Simulation summary

compound  symmetry  experiment  method  remark  formation energy [eV/atom]
tetragonal Pd₅YSb  P4/mmm, tetragonal  -  optB88-vdW  doubtful: it includes the strain energy of another functional's geometry  -0.6
monoclinic Al₄N₂PSb  Cm, monoclinic  -  r2SCAN+SOC  doubtful: it includes the strain energy of another functional's geometry  -0.5
CrSe2  Pa-3  -  SevenNet-0 (machine-learned potential)  -  -0.4
orthorhombic AgCa  Cmcm, orthorhombic  formation enthalpy = -56 kJ/mol (alpha-TlI type, solution calorimetry)  optB88-vdW  -  -0.4